First-principles data

triclinic Cu2ScAlS3Se (space group #1) was studied in r²SCAN, where its lowest optical phonon at the zone centre (negative if imaginary) equals 64.76 cm⁻¹. tetragonal copper indium telluride (CuInTe2) (space group #122) (under +5.4% shear between [110] and [001]) was studied in CHGNet 0.3.0 (machine-learned potential), where its lowest optical phonon at the zone centre (negative if imaginary) equals 19.62 cm⁻¹. Within MACE-MPA-0 (machine-learned potential), orthorhombic AcLuSe3 (space group #63) is found to have a volume of 28.2 Å³/atom. Within GGA-PBEsol, Sr3AlO (space group Pm-3m) is found to have a bulk modulus of 43 GPa. Within optB88-vdW, CuBC4N4 (space group P-43m) (-1.5% uniaxial strain along [001]) is found to have an energy relative to the unstrained cell of 0.113 meV/atom and a uniaxial stress, positive in tension of -0.149 GPa. monoclinic Cd2Si2PSbAs2 (space group #5) ([010] axis strained uniaxially by +1%) was studied in r2SCAN0, where its computed band gap equals 2.09 eV. tetragonal strontium thioaluminate (SrAl2S4) (space group #97) was studied in HSE, where its computed smallest direct gap equals 5.003 eV. Within PET-OMAD-S (machine-learned potential), orthorhombic B3NP2 (space group #44) ([001] axis strained uniaxially by +1.2%) is found to have an energy relative to the unstrained cell of 1.438 meV/atom and a uniaxial stress, positive in tension of 4.200 GPa. YRu2B2 (space group I4/mmm) was studied in GGA-PBEsol (remark: without LO-TO splitting), where its top optical phonon equals 586 cm-1. cubic TaRuBi (space group #216) was studied in GGA-PBEsol (remark: doubtful), where its static permittivity equals 35.7. Within GGA-PBEsol, NiAs-type MgTe (space group P63/mmc) (+0.5% biaxial strain in the (0001) plane) is found to have an energy relative to the unstrained cell of 0.408 meV/atom and a mean in-plane stress, positive in tension of 0.504 GPa. Within PET-OMAD-S (machine-learned potential), Ti4V2CN5 (space group P3m1) (remark: without LO-TO splitting) is found to have a top optical phonon of 773 cm-1. Within GGA-PBEsol, rhombohedral ScLiO2 (space group #166) is found to have a lowest optical phonon at the zone centre (negative if imaginary) of -133.9 cm⁻¹, a mean electronic relative permittivity of 3.769, a long-wavelength refractive index (mean over directions) of 1.941 and a birefringence (extraordinary less ordinary index) of -0.296. Within DFT-LDA, orthorhombic InTlAl3Sb5 (space group #44) is found to have a mean electron mass of 0.03 m_e. Within HSE, rhombohedral SrCaPt3Zn (space group #160) (pressurized to 5 GPa) is found to have a volume of 18.5 Å³/atom. Within PET-MAD-S 1.6 (machine-learned potential), tetragonal LuSeF (space group #129) is found to have an energy of formation of -3.05 eV/atom. As measured, unstrained HfO2 (phase not stated) has a refractive index of 2.08 (at 480 nm). orthorhombic hafnium dioxide (HfO2) (space group #31) (under +3.38% shear between [100] and [010]) was studied in G0W0+BSE, where its binding energy of the lowest direct exciton equals 0.572 eV and its refractive index at 589 nm with excitons equals 2.208. Within r²SCAN, orthorhombic NaNbS3 (space group #38) is found to have a hole mass (harmonic mean over directions) of 0.594 m_e. monoclinic Ba2SrGa2O6 (space group #12) was studied in HSE, where its computed smallest direct gap equals 4.132 eV. Na2ZrAs2 (space group P-3m1) was studied in r²SCAN, where its density equals 4.157 g/cm³, its mean distance to the nearest neighbour equals 2.782 Å, its lattice constant a equals 4.160 Å, its lattice constant c equals 7.650 Å and its mean distance from the Zr site to its 6 nearest neighbours equals 2.812 Å. In the lab, BN (hexagonal (h-BN), P63/mmc) shows a smallest direct gap of 6.4 eV (film, 300 K, photocurrent spectroscopy). h-boron nitride (pressurized to 2 GPa) was studied in rev-vdW-DF2, where its computed smallest direct gap equals 4.428 eV. rhombohedral Na2TiTeO6 (space group #146) ((0001)-plane biaxial strain: -0.8%) was studied in HSE, where its lattice constant a equals 5.171 Å, its lattice constant c equals 15.92 Å, its density equals 4.289 g/cm³, its mean distance to the nearest neighbour equals 1.985 Å, its shortest distance from Ti to its first shell of neighbours equals 1.910 Å and its longest distance from Ti to its first shell of neighbours equals 2.017 Å. rhombohedral Hg2Zn3S4Se (space group #160) was studied in GGA-PBEsol (remark: doubtful), where its mean lattice thermal conductivity at 300 K equals 1.546 W/(m K), its lattice thermal conductivity along the c axis at 300 K equals 0.550 W/(m K) and its mean lattice thermal conductivity at 300 K with a single isotope of each element equals 1.577 W/(m K). BeCd3S4 (space group P-43m) (-0.5% biaxial strain in the (001) plane) was studied in r²SCAN, where its lowest optical phonon at the zone centre (negative if imaginary) equals 55.99 cm⁻¹, its mean electronic relative permittivity equals 5.428, its long-wavelength refractive index (mean over directions) equals 2.330 and its birefringence (extraordinary less ordinary index) equals 0.007.